- pyrophanite (MnTiO₃): Boltzmann equation in r2SCAN+U (remark: without scattering by spins) κL,max/κL,min (r2SCAN+U, 300 K) 1.17, lattice thermal conductivity κl along the lowest-conductivity direction, calculated with r²SCAN+U at 300 K 7.48 W/(m·K), Tr(κph)/3 at 300 K from the phonon Boltzmann equation at the r2SCAN+U level 8.34 W/(m·K)
- (011)-oriented Y₃CTe surface [Cmcm]: r2SCAN surface formation energy 0.9 J/m2
- La₂Mg₂Al₁₅ [R3̄m]: r2SCAN mass per unit volume 3.39 g/cm3, energy above the convex hull of competing phases 4 meV/atom, crystal binding energy relative to isolated atoms 3.64 eV/atom, D(EF) 0.47 per eV per atom
- HgOsO4 [P2/c]: HSE06 calculated bandgap 1.1 eV
- Ba2InO4 [I4/mmm]: r2SCAN+rVV10 largest atomic magnetic moment 0.27 μB, μ_0M_s 0.10 T, abs((N_↑ − N_↓)/(N_↑ + N_↓)) at EF 100 %, energetic preference for ferromagnetism over the lowest-lying alternative ordering 5 meV per magnetic atom
- orthopyroxene MgGeO₃: HSE06, on the structure from r2SCAN, of the electrons alone, at long wavelengths Δn (HSE06) 0.016, refractive index n (HSE06) 1.730 [experiment: MgGeO3 (phase not stated): refractive index = 1.741 (at 589 nm, least principal value)]
- Ca₆HfO₈ [Fm3̄m]: r2SCAN G 74 GPa, Young's modulus 181 GPa
- Sr₄Cu₂O₇ [P2₁/c]: HSE06 calculated bandgap 2.4 eV
- (0001)-oriented KNd₂S₃ surface [P6₃/mmc]: r2SCAN surface formation energy 0.5 J/m2
- Hf₄SiN₃ [P6₃/mmc]: r2SCAN, from the optical spectrum plasma frequency of the Drude term 4.78 eV
- La₃ScS₆ [R3̄], temperature: 300: PBEsol lattice thermal conductivity along the most conductive direction at 300 K from the Boltzmann transport equation with PBEsol 2.67 W/(m·K), average lattice thermal conductivity of the isotopically pure crystal at 300 K (BTE, PBEsol) 2.39 W/(m·K), τ_4ph⁻¹/τ_tot⁻¹ of heat-carrying modes (300 K, BTE, PBEsol) 5.5 %, phonon mean free path at 50% cumulative lattice thermal conductivity at 300 K (BTE, PBEsol) 61.3 nm, a-axis lattice thermal conductivity at 300 K (BTE, PBEsol) 2.67 W/(m·K), b-axis lattice thermal conductivity κ_lat at 300 K (PBEsol, phonon BTE) 2.67 W/(m·K)
- Sr₅Nb₄O₁₅ [P3̄c1]: r2SCAN volume 13 Å^3/atom [experiment: volume = 13.30 Å³/atom (293 K, diffraction)]